Relaxed structures from a DFT study of interstitial Zn in MgO (Fm-3m); neutral

They can include metastable forms, forms that only their symmetry keeps from distorting, and reference structures, such as a clean host or a free molecule. Many lattices were held, and may come from another functional.

A supercell with the defect (32 Mg, 32 O and 1 Zn atoms), relaxed in r2SCAN:
65
Lattice="0 8.3859 0 -8.3859 0 0 0 0 8.3859" pbc="T T T"
Mg -2.084 2.091 0.014
O -0.005 2.078 0.004
O -6.293 4.159 0.035
Mg -4.199 4.206 0.014
O -2.107 4.183 0.016
Mg -0.009 4.17 0.008
O -4.211 6.284 0.004
Mg -2.119 6.281 0.008
O -0.023 6.266 0.023
O -2.13 8.382 0.035
Mg -6.295 6.189 0.099
Mg -0.099 8.38 0.099
O -6.361 8.316 0.246
O -6.293 2.14 2.043
O -4.149 8.382 2.042
Mg -4.198 2.091 2.07
O -2.108 2.1 2.106
Mg -0.015 2.09 2.083
Mg -6.298 4.211 2.078
O -4.19 4.182 2.106
Mg -2.102 4.188 2.101
O -0.016 4.183 2.106
O -6.293 6.253 2.13
Mg -4.199 6.274 2.082
O -2.107 6.273 2.106
Mg -0.009 6.281 2.119
Mg -6.299 8.376 2.1
Mg -2.078 8.378 2.077
O -0.037 8.382 2.13
O -6.225 0.066 3.958
Mg -6.375 2.286 4.004
Mg -4.003 8.301 4.003
O -6.294 4.246 4.148
O -2.042 8.382 4.148
O -4.244 2.045 4.243
O -8.376 2.101 4.187
Mg -2.07 2.092 4.197
Mg -4.198 4.219 4.197
O -2.107 4.182 4.188
Mg -0.015 4.206 4.198
Mg -6.298 6.328 4.231
O -4.188 6.299 4.187
Mg -2.083 6.274 4.198
O -0.005 6.284 4.21
Mg -8.347 8.378 4.231
Mg -5.546 0.742 5.546
O -3.955 0.068 6.219
O -6.224 2.332 6.22
Mg -8.347 2.058 6.296
O -2.042 2.141 6.292
Mg -6.299 4.19 6.298
O -4.149 4.246 6.292
Mg -2.078 4.211 6.297
O -0.036 4.159 6.292
Mg -0.099 6.19 6.294
Mg -4.232 6.329 6.296
O -2.13 6.253 6.292
Mg -2.097 8.376 6.298
Mg -4.003 2.285 6.373
O -6.36 6.045 6.357
O -0.242 8.317 6.357
Zn -6.752 7.92 6.756
Mg -6.298 2.057 8.345
Mg -4.232 8.378 8.345
O -4.189 2.101 8.374

A supercell with the defect (108 Mg, 108 O and 1 Zn atoms), relaxed in r2SCAN:
217
Lattice="0 12.5789 0 -12.5789 0 0 0 0 12.5789" pbc="T T T"
O -6.277 0.004 0.01
Mg -6.259 2.096 0.022
O -4.189 2.102 0.008
Mg -2.107 2.098 0.002
O -0.001 2.085 0.001
O -10.478 4.205 0.01
Mg -8.387 4.223 0.023
O -6.283 4.199 0.005
Mg -4.187 4.198 0.008
O -2.098 4.189 0.006
Mg -10.488 6.277 0.029
O -8.381 6.293 0.008
Mg -6.285 6.295 0.008
O -4.196 6.286 0.008
Mg -2.104 6.279 0.01
O -0.01 6.274 0.01
Mg -8.384 8.375 0.002
O -6.293 8.384 0.006
Mg -4.203 8.378 0.01
O -2.114 8.368 0.015
Mg -0.019 8.355 0.019
O -8.398 10.482 0
O -4.208 10.473 0.01
Mg -2.126 10.463 0.019
O -0.031 10.451 0.032
Mg -4.204 12.574 0.029
O -10.49 8.325 0.055
Mg -10.486 10.365 0.117
O -2.157 12.571 0.055
Mg -0.117 12.575 0.118
O -10.561 12.501 0.289
O -10.484 2.109 2.108
Mg -8.39 2.092 2.09
O -6.286 2.103 2.096
Mg -4.191 2.1 2.103
O -2.103 2.1 2.103
Mg -0.002 2.098 2.107
Mg -10.485 4.189 2.092
O -8.38 4.196 2.096
Mg -6.286 4.196 2.097
O -4.194 4.194 2.1
Mg -2.099 4.19 2.099
O -0.007 4.189 2.098
O -10.484 6.277 2.113
Mg -8.382 6.291 2.103
O -6.289 6.288 2.1
Mg -4.196 6.287 2.102
O -2.104 6.282 2.104
Mg -0.01 6.279 2.104
Mg -10.488 8.351 2.131
O -8.383 8.38 2.103
Mg -6.292 8.383 2.099
O -4.201 8.378 2.104
Mg -2.107 8.375 2.107
O -0.015 8.368 2.114
Mg -8.384 10.48 2.107
O -6.293 10.476 2.098
Mg -4.203 10.473 2.104
O -2.114 10.468 2.114
Mg -0.019 10.463 2.127
O -8.374 12.577 2.108
Mg -6.293 12.576 2.092
O -4.205 12.577 2.113
Mg -2.131 12.573 2.131
O -10.49 10.427 2.157
Mg -10.496 12.565 2.194
O -0.055 12.571 2.157
O -10.483 -0.001 4.194
Mg -8.359 -0.001 4.17
O -6.27 0.001 4.176
Mg -10.484 2.124 4.17
O -8.378 2.105 4.179
Mg -6.283 2.104 4.181
O -4.193 2.102 4.193
Mg -2.103 2.1 4.191
O -0.009 2.102 4.189
O -10.482 4.212 4.176
Mg -8.378 4.199 4.181
O -6.286 4.196 4.191
Mg -4.192 4.196 4.192
O -2.101 4.194 4.194
Mg -0.009 4.197 4.187
Mg -10.485 6.294 4.188
O -8.38 6.289 4.193
Mg -6.286 6.29 4.192
O -4.195 6.287 4.195
Mg -2.102 6.287 4.195
O -0.008 6.286 4.196
O -10.484 8.369 4.205
Mg -8.382 8.379 4.191
O -6.289 8.382 4.194
Mg -4.196 8.38 4.195
O -2.104 8.378 4.201
Mg -0.01 8.378 4.203
Mg -10.487 10.453 4.205
O -8.381 10.474 4.189
Mg -6.285 10.474 4.187
O -4.197 10.474 4.196
Mg -2.105 10.472 4.203
O -0.01 10.472 4.208
Mg -4.189 12.577 4.188
O -2.113 12.577 4.205
Mg -0.029 12.574 4.204
Mg -10.478 0.004 6.196
O -8.325 0 6.21
Mg -6.234 -0.001 6.233
O -10.483 2.158 6.21
Mg -10.484 4.249 6.233
O -4.176 0.001 6.27
O -0.011 0.004 6.277
Mg -8.376 2.106 6.254
O -6.286 2.104 6.286
Mg -4.181 2.104 6.283
O -2.096 2.102 6.286
Mg -0.023 2.096 6.259
O -8.378 4.196 6.286
Mg -6.282 4.2 6.282
O -4.191 4.196 6.286
Mg -2.097 4.196 6.286
O -0.005 4.199 6.283
O -10.482 6.306 6.27
Mg -8.379 6.301 6.283
O -6.286 6.291 6.286
Mg -4.192 6.29 6.286
O -2.101 6.288 6.288
Mg -0.009 6.295 6.284
Mg -10.485 8.39 6.293
O -8.38 8.386 6.286
Mg -6.286 8.385 6.286
O -4.194 8.382 6.288
Mg -2.099 8.383 6.292
O -0.007 8.384 6.293
Mg -12.577 10.484 6.297
O -10.479 10.472 6.277
Mg -8.387 10.459 6.259
O -6.284 10.477 6.283
Mg -4.188 10.474 6.284
O -2.098 10.476 6.293
Mg -2.092 12.576 6.293
O -10.396 0.087 8.109
Mg -10.559 2.297 8.185
Mg -8.186 12.502 8.185
O -6.21 0 8.324
O -10.483 4.272 8.324
Mg -4.17 -0.001 8.359
O -12.572 2.103 8.379
O -8.416 2.066 8.416
Mg -6.255 2.106 8.376
O -4.179 2.105 8.378
Mg -2.09 2.092 8.39
Mg -8.376 4.228 8.376
O -6.286 4.196 8.378
Mg -4.181 4.199 8.378
O -2.096 4.196 8.38
Mg -0.023 4.223 8.386
Mg -10.484 6.312 8.358
O -8.378 6.303 8.377
Mg -6.283 6.301 8.378
O -4.194 6.289 8.38
Mg -2.103 6.291 8.382
O -0.009 6.293 8.38
O -10.485 8.374 8.374
Mg -8.39 8.392 8.39
O -6.286 8.386 8.38
Mg -4.191 8.379 8.382
O -2.103 8.379 8.382
Mg -0.002 8.375 8.384
Mg -10.488 10.516 8.425
O -8.379 10.489 8.378
Mg -6.259 10.46 8.386
O -4.189 10.474 8.38
Mg -2.107 10.48 8.384
O -0.001 10.482 8.397
Mg -12.545 12.573 8.426
O -2.108 12.577 8.374
Mg -9.747 0.735 9.747
O -8.109 0.087 10.395
O -10.396 2.373 10.396
Mg -6.196 0.004 10.478
O -4.194 -0.001 10.483
Mg -12.545 2.057 10.488
Mg -4.17 2.124 10.483
O -2.108 2.108 10.484
O -6.21 2.158 10.482
Mg -6.234 4.249 10.483
O -4.176 4.212 10.481
Mg -2.092 4.19 10.485
O -0.011 4.205 10.478
Mg -10.478 4.286 10.478
O -8.325 4.272 10.482
O -10.483 6.288 10.483
Mg -8.359 6.312 10.483
O -6.27 6.306 10.481
Mg -4.189 6.294 10.484
O -2.113 6.277 10.484
Mg -0.029 6.278 10.487
Mg -10.496 8.287 10.496
O -0.055 8.325 10.49
O -8.374 8.374 10.484
Mg -6.293 8.39 10.485
O -4.205 8.369 10.484
Mg -2.131 8.351 10.488
O -2.157 10.427 10.49
Mg -0.118 10.364 10.486
Mg -8.425 10.516 10.488
O -6.278 10.472 10.478
Mg -4.204 10.453 10.487
Mg -2.194 12.565 10.496
Mg -8.186 2.297 10.558
O -10.561 10.193 10.56
O -0.289 12.5 10.56
Zn -10.966 12.095 10.966
Mg -10.488 2.057 12.545
Mg -8.425 12.573 12.545
O -8.379 2.104 12.572
Mg -12.577 4.185 12.577
Mg -6.298 10.484 12.577

A supercell with the defect (32 Mg, 32 O and 1 Zn atoms), relaxed in HSE06 with r2SCAN's correction to the forces for the k-mesh:
65
Lattice="0 8.3936 0 -8.3936 0 0 0 0 8.3936" pbc="T T T"
Mg -2.085 2.093 0.015
O -0.005 2.08 0.005
O -6.299 4.162 0.037
Mg -4.203 4.21 0.015
O -2.109 4.186 0.016
Mg -0.01 4.173 0.008
O -4.215 6.29 0.004
Mg -2.122 6.286 0.008
O -0.024 6.271 0.023
O -2.132 8.39 0.037
Mg -6.301 6.191 0.103
Mg -0.103 8.388 0.103
O -6.369 8.321 0.244
O -6.299 2.144 2.043
O -4.151 8.39 2.043
Mg -4.202 2.094 2.071
O -2.11 2.102 2.109
Mg -0.016 2.093 2.085
Mg -6.304 4.214 2.08
O -4.193 4.185 2.109
Mg -2.104 4.191 2.103
O -0.017 4.186 2.108
O -6.299 6.256 2.132
Mg -4.203 6.279 2.085
O -2.109 6.278 2.108
Mg -0.009 6.286 2.121
Mg -6.304 8.384 2.1
Mg -2.081 8.385 2.08
O -0.039 8.39 2.132
O -6.23 0.066 3.958
Mg -6.381 2.291 4.004
Mg -4.003 8.308 4.004
O -2.043 8.39 4.15
O -4.248 2.047 4.247
O -8.384 2.104 4.19
Mg -2.072 2.094 4.2
Mg -4.202 4.223 4.201
O -2.11 4.186 4.192
Mg -0.016 4.21 4.202
O -6.299 4.252 4.15
Mg -6.302 6.334 4.234
O -4.191 6.305 4.19
Mg -2.085 6.279 4.202
O -0.006 6.29 4.214
Mg -8.354 8.386 4.233
Mg -5.547 0.747 5.547
O -3.956 0.067 6.225
O -6.23 2.337 6.226
Mg -8.354 2.061 6.301
O -2.043 2.144 6.298
Mg -6.305 4.195 6.304
Mg -2.081 4.215 6.303
O -0.038 4.163 6.298
O -4.151 4.251 6.298
Mg -0.103 6.191 6.3
Mg -4.235 6.335 6.301
O -2.132 6.257 6.298
Mg -2.097 8.384 6.304
Mg -4.004 2.29 6.38
O -6.368 6.052 6.366
O -0.24 8.322 6.365
Zn -6.76 7.925 6.764
Mg -6.302 2.06 8.353
O -4.191 2.104 8.383
Mg -4.235 8.386 8.352

A supercell with the defect (32 Mg, 32 O and 1 Zn atoms), relaxed in PBEsol with r2SCAN's correction to the forces for the k-mesh:
65
Lattice="0 8.4158 0 -8.4158 0 0 0 0 8.4158" pbc="T T T"
Mg -2.091 2.1 0.016
O -0.007 2.088 0.006
O -6.315 4.174 0.034
Mg -4.212 4.221 0.016
O -2.112 4.199 0.015
Mg -0.008 4.186 0.007
O -4.224 6.305 0.006
Mg -2.126 6.304 0.007
O -0.018 6.294 0.017
O -2.137 8.413 0.034
Mg -0.102 0 0.101
Mg -6.311 6.21 0.101
O -6.369 8.359 0.242
O -6.316 2.148 2.049
O -4.164 8.412 2.049
Mg -4.213 2.099 2.078
O -2.116 2.107 2.115
Mg -0.016 2.1 2.09
Mg -6.32 4.226 2.085
O -4.204 4.196 2.115
Mg -2.109 4.203 2.108
O -0.016 4.199 2.112
O -6.315 6.276 2.137
Mg -4.212 6.295 2.09
O -2.112 6.296 2.111
Mg -0.008 6.304 2.125
Mg -6.32 8.407 2.109
Mg -2.086 8.408 2.085
O -0.036 8.412 2.137
O -6.255 0.057 3.981
Mg -6.399 2.296 4.015
Mg -4.015 8.329 4.015
O -8.408 2.111 4.199
Mg -2.079 2.099 4.212
Mg -4.213 4.233 4.212
O -2.116 4.196 4.203
Mg -0.017 4.221 4.211
O -6.316 4.262 4.163
Mg -6.319 6.348 4.243
O -4.2 6.32 4.199
Mg -2.091 6.295 4.211
O -0.007 6.305 4.223
Mg -8.38 8.408 4.243
O -2.05 8.412 4.163
O -4.265 2.047 4.264
Mg -5.575 0.736 5.574
O -3.98 0.058 6.253
Mg -8.38 2.068 6.318
O -2.05 2.148 6.315
O -6.255 2.33 6.253
Mg -6.32 4.202 6.32
Mg -2.086 4.226 6.319
O -0.035 4.174 6.314
O -4.164 4.262 6.315
Mg -0.101 6.21 6.31
Mg -4.244 6.348 6.318
O -2.137 6.276 6.314
Mg -2.109 8.407 6.32
Mg -4.015 2.296 6.397
O -6.369 6.07 6.367
O -0.24 8.359 6.367
Zn -6.79 7.937 6.791
Mg -6.319 2.067 8.379
O -4.2 2.111 8.407
Mg -4.244 8.408 8.379
